Calculated properties

Task: estimate the GGA-PBE result for V2O2BrCl (space group R3).
Answer: computed least direct gap 0.15 eV

Q: What does HSE06 hybrid DFT give for Lu7Sc5O18 (space group P21/c)?
A: The computed least direct gap is 6.51 eV, the density is 7.92 g/cm³ and the energy above competing phases is 68 meV/atom.

Q: What does r2SCAN+U give for Cr4 F12 Na3 (space group No. 148)?
A: The computed least direct gap is 1.29 eV.

Q: What does GGA-PBE give for BaHI (space group P4/nmm)?
A: The computed least direct gap is 2.81 eV.

Task: estimate the r2SCAN meta-GGA result for Cr1 Na1 Te2 (space group No. 164).
Answer: computed least direct gap 1.16 eV

Q: What does PBE0 give for Be3 F12 Sc2 (space group No. 167)?
A: The computed least direct gap is 10.27 eV, the density is 2.22 g/cm³ and the energy above competing phases is 2 meV/atom.

Q: What does HSE06 hybrid DFT give for Cr1 F5 Ti1 (space group No. 15)?
A: The computed least direct gap is 3.36 eV.

Q: What does r2SCAN meta-GGA give for Cr2 H5 Rb1 S1 (space group No. 38)?
A: The computed least direct gap is 1.21 eV.

Q: What does r2SCAN meta-GGA give for VPtSi (space group Pnma)?
A: The computed least direct gap is 0.36 eV.

Task: estimate the HSE06 hybrid DFT result for Bi1 I1 O3 Ra2 (space group No. 148).
Answer: computed least direct gap 4.79 eV

Task: estimate the r2SCAN+rVV10 result for Fr2CsBr5 (space group C2/m).
Answer: computed least direct gap 2.32 eV

Task: estimate the HSE06 hybrid DFT result for N3 Sr1 Tc1 (space group No. 15).
Answer: computed least direct gap 2.61 eV

Task: estimate the r2SCAN+U result for Cr1 F6 Mo1 (space group No. 225).
Answer: computed least direct gap 3.45 eV

Task: estimate the r2SCAN0 result for ordered Rb₀.₅Li₀.₅Cl (space group No. 63).
Answer: computed least direct gap 7.65 eV, density 2.54 g/cm³ and energy above competing phases -4 meV/atom

Q: What does HSE06 hybrid DFT give for Fe1 Li1 O4 Ti1 (space group No. 74)?
A: The computed least direct gap is 3.12 eV.

Q: What does HSE06+D3 give for Cd1 I3 Li1 (space group No. 156)?
A: The computed least direct gap is 3.14 eV, the density is 5.11 g/cm³ and the energy above competing phases is 56 meV/atom.

Task: estimate the HSE06 hybrid DFT result for Ga2 Mg1 Te4 (space group No. 166).
Answer: computed least direct gap 0.62 eV

Experimentally, BiSI (Pnma) has a smallest direct gap of 1.63 eV (room-temperature photoluminescence peak).
Task: estimate the HSE06 hybrid DFT result for demicheleite-(I) (BiSI).
Answer: computed least direct gap 2.50 eV

Q: What does HSE06+D3 give for TlCu2PdO4 (space group I4/mmm)?
A: The computed least direct gap is 1.45 eV and the density is 8.26 g/cm³.

Task: estimate the HSE06 hybrid DFT result for ordered BaAs₀.₅P₂.₅ (space group No. 8).
Answer: computed least direct gap 0.36 eV

Q: What does HSE06 hybrid DFT give for Al2 Ba3 La2 O11 (space group No. 107)?
A: The computed least direct gap is 2.91 eV.

Task: estimate the HSE06 hybrid DFT result for Cl4 La3 Lu1 O4 (space group No. 107).
Answer: computed least direct gap 5.88 eV and density 5.83 g/cm³

Task: estimate the r2SCAN meta-GGA result for iridarsenite (IrAs2) (space group P21/c) (no spin).
Answer: computed least direct gap 1.18 eV

Q: What does HSE06 hybrid DFT give for CaCrO4 (space group I41/amd)?
A: The computed least direct gap is 3.70 eV.